Simulation summary

cubic cesium hexafluoroosmate(V) (space group No. 216) was studied in HSE06 hybrid DFT, where its calculated Eg equals 3.77 eV.
Within r²SCAN+rVV10, Rb5NaSe3 (space group Imm2) is found to have a calculated Eg of 2.11 eV.
cubic Laves phase LaAl2 (space group Fd-3m) was studied in DFT (PBEsol), where its calculated Eg equals 0.00 eV. When it is measured, the band gap is 0 eV (a metal, no gap).
Within r2SCAN meta-GGA, monoclinic Co1 Cr1 Li2 S4 (space group No. 12) is found to have a calculated Eg of 1.10 eV.
Within HSE06 hybrid DFT, KCaLaWO6 (space group F-43m) is found to have a calculated Eg of 4.07 eV.
Within an optimally tuned hybrid with spin-orbit coupling, tetragonal Na1 O1 Rb1 (space group No. 129) is found to have a calculated Eg of 4.68 eV.
Within DFT (PBE), orthorhombic Al2 Ge2 La3 (space group No. 71) is found to have a calculated Eg of 0.00 eV.
Within HSE06 hybrid DFT, monoclinic Ge1 K2 Li2 S4 (space group No. 13) is found to have a calculated Eg of 3.93 eV.
monoclinic Br6 Pb1 Sn2 (space group No. 12) was studied in r²SCAN+rVV10, where its calculated Eg equals 2.50 eV.
Within DD-RSH-CAM with spin-orbit coupling, tetragonal Cs2 S5 Si2 (space group No. 121) is found to have a calculated Eg of 5.10 eV.
monoclinic Cr1 S3 Th1 (space group No. 11) was studied in r2SCAN meta-GGA, where its calculated Eg equals 0.74 eV.
Within r2SCAN meta-GGA, Ta3B8 (space group C2/m) is found to have a calculated Eg of 0.00 eV.
Within HSE06 hybrid DFT, tetragonal Br1 Cl2 Pb1 Rb1 (space group No. 127) is found to have a calculated Eg of 2.65 eV.
Within HSE06 hybrid DFT, Li5LuS4 (space group P-42m) is found to have a calculated Eg of 4.19 eV.
rhombohedral In2 Lu2 Rh15 (space group No. 166) was studied in r2SCAN meta-GGA, where its calculated Eg equals 0.00 eV.
Re3Se4Cl (space group P-1) (start: r²SCAN) was studied in GW (G0W0 from r²SCAN), where its calculated Eg equals 1.92 eV. When it is measured, the optical gap is 1.48 eV (indirect, exfoliated multilayer flakes).
orthorhombic ordered HfBr0.5Cl2.5 (space group No. 38) was studied in HSE06+D3, where its calculated Eg equals 0.88 eV.
Within r2SCAN meta-GGA, hexagonal Nb3 Ni1 S6 (space group No. 182) is found to have a calculated Eg of 0.00 eV. Experimentally, it has a band gap of 0 eV (metallic, no gap).
orthorhombic Ca1 Cs1 Mg3 P3 (space group No. 25) was studied in HSEsol, where its calculated Eg equals 1.81 eV.
Within HSE06 hybrid DFT, Tl2BrCl (space group R-3m) is found to have a calculated Eg of 2.83 eV.
tetragonal lead tetrafluoride (space group No. 125) was studied in HSE06 hybrid DFT, where its calculated Eg equals 3.46 eV.
2H-tungsten ditelluride was studied in HSE06 hybrid DFT, where its calculated Eg equals 1.27 eV. Measurements on WTe2 (1T', 6-layer polytype) find a band gap of 0.06 eV (quantum spin Hall monolayer on bilayer graphene/6H-SiC, scanning tunneling spectroscopy).
Within DFT (PBE), BaMgSnS4 (space group Cc) is found to have a calculated Eg of 2.45 eV.
CsReBr2Cl2 (space group C2/c) was studied in HSE06 hybrid DFT, where its calculated Eg equals 3.12 eV.